Computed values

Ti3PtSi4 in Pm by LDA (remark: doubtful: it includes the strain energy of another functional's geometry) => formation energy -0.68 eV per atom
Cs2SnGeBr6 in P4/mmm, at the lattice parameters of Cs2SnGeI6 by WC => computed band gap 0.82 eV [measured: unstrained Cs2SnGeBr6 (alloy, Pm-3m): band gap 1.9 eV (diffuse reflectance)]
ordered GaTe0.5Se0.5 in P-6m2, at 8 gigapascals by PBE+D3(BJ) => lattice constant a 3.756 Å, lattice constant c 15.20 Å, density 6.187 g/cm³, mean distance to the nearest neighbour 2.439 Å, shortest distance from Te to its first shell of neighbours 2.571 Å, longest distance from Te to its first shell of neighbours 2.571 Å
LiInTe2 in P3m1 by PET-MAD-S 1.6 (machine-learned potential) => lowest optical phonon at the zone centre (negative if imaginary) 33.35 cm⁻¹
RbCuTiN2 in P-4m2 by GGA-PBE (remark: doubtful: it includes the strain energy of another functional's geometry) => formation energy -0.52 eV per atom
HfZrNi2Si4 in Pm, under biaxial strain of +3% in the (001) plane, other dimensions fixed by GGA-PBE => computed band gap 0.00 eV
ZrSi5N8 in I-4 by GGA-PBE (remark: doubtful: the cell is unstable against strain in DFT) => elastic constant C11 218.6 GPa, elastic constant C12 290.2 GPa, elastic constant C13 173.5 GPa, elastic constant C33 253.6 GPa, elastic constant C44 111.1 GPa
LuScSi2O7 in C2 by r²SCAN => mean electron effective mass 2.25 electron masses
ZnO in P42/mnm, -0.75% uniaxial strain along [100] by GGA-PBEsol (remark: without LO-TO splitting) => highest zone-center phonon frequency 572 cm⁻¹ [measured: ZnO (P63mc): highest zone-centre phonon 552 cm⁻¹ (the silent B1 mode, at 10 K, by inelastic neutron scattering, on a single crystal)]
MnVO4 in Cmmm by LDA => volume 9.1 Å³ per atom
ordered In0.25Ga0.75N in P3m1 by HSE => computed band gap 1.71 eV [measured: In0.25Ga0.75N (alloy, P63mc): band gap 2.55 eV (film, 105 nm, 295 K, optical transmission)]
YScInN3 in P3m1, -3% uniaxial strain along [0001] by GW (G0W0@PBE) => computed smallest direct gap 2.960 eV